Simulation summary

Calculations on ordered HfTa0.5Nb0.5Si (space group No. 28) (1 + 1 superlattice) with DFT (r2SCAN) yield a volume of 17.2 Å³/atom.
Calculations on zircon-type TiSiO4 with DFT (r2SCAN) yield a volume of 9.7 Å³/atom.
Calculations on MoWAg2CuAl3 (space group No. 99) (1 + 1 superlattice) with PET-MAD-S 1.6 (machine-learned potential) yield a volume of 15.2 Å³/atom.
With DFT-PBEsol, we obtain for ordered CeSeBr0.5Cl0.5 (space group No. 115) (1 + 1 superlattice) a volume of 24.2 Å³/atom.
Calculations on ordered YSn0.5Ge0.5 (space group No. 38) (3 + 3 superlattice) with MACE-MPA-0 (machine-learned potential) yield a volume of 25.4 Å³/atom.
In experiments on Mn (I-43m), the volume is 12.21 Å³/atom (298 K, diffraction). With MACE-MPA-0 (machine-learned potential), we obtain for Mn (space group No. 229) a volume of 11.0 Å³/atom.
With DFT (r2SCAN), we obtain for ThSnS3 (space group No. 11) a volume of 25.4 Å³/atom.
Calculations on Ti2Pt2CuPdAu2 (space group No. 115) (2 + 2 superlattice) with DFT-PBEsol yield a volume of 14.9 Å³/atom.